Simulation summary

BaZnGe (P63/mmc) | r2SCAN | ΔE<sub>f</sub> -0.6 eV/atom
spinel Co<sub>3</sub>O<sub>4</sub> | r²SCAN+U | maximum atomic magnetic moment μ<sub>max</sub> 2.45 Bohr magnetons | volume magnetization μ<sub>0M</sub> 0.00 T | magnetic energy difference ΔE = E<sub>other</sub> − E<sub>FM</sub> (lowest-energy other order) -17 meV per magnetic atom; vs experiment: ordered moment 3.02 μB (normal spinel, for Co)
La<sub>3</sub>Ni<sub>4</sub>O<sub>2</sub>P<sub>4</sub> (I4/mmm) | PBEsol | K<sub>0</sub> 114 GPa
N<sub>4</sub>Zr<sub>3</sub> (Pnma) | DD-r²SCANH with spin-orbit coupling | E<sub>g</sub>^dir − E<sub>g</sub> (DD-r2SCANH) 0.03 eV
Nb<sub>21</sub>S<sub>8</sub> (I4/m), (110) facet | r²SCAN+rVV10 | specific surface energy 2.0 J/m2
anosovite-type N<sub>5</sub>Ta<sub>3</sub> | HSE06 | B (HSE06) 265 GPa | HSE06 shear modulus G 112 GPa | Young's modulus calculated with HSE06 295 GPa
In<sub>3</sub>N<sub>4</sub>Y (Cm) | r²SCAN+rVV10 | ΔE<sub>f</sub> -0.5 eV/atom
Be<sub>2</sub>Hf (P6/mmm), (11-22) facet | r2SCAN | specific surface energy 2.3 J/m2
Ge<sub>4</sub>Th<sub>2</sub>Zr<sub>3</sub> (P2<sub>1</sub>/c) | r2SCAN | modulus of rigidity (G) 69 GPa | modulus of elasticity 172 GPa
GdTeI (Pmmn) | HSE06 | computed lowest direct bandgap 2.15 eV
C<sub>3</sub>Cr<sub>2</sub>Sm<sub>2</sub> (C2/m) | r2SCAN | modulus of rigidity (G) 65 GPa | modulus of elasticity 169 GPa
Ga<sub>2</sub>GeSe (I-42d) | r²SCAN, without spin-orbit coupling, over all directions | electron effective mass 0.06 mₑ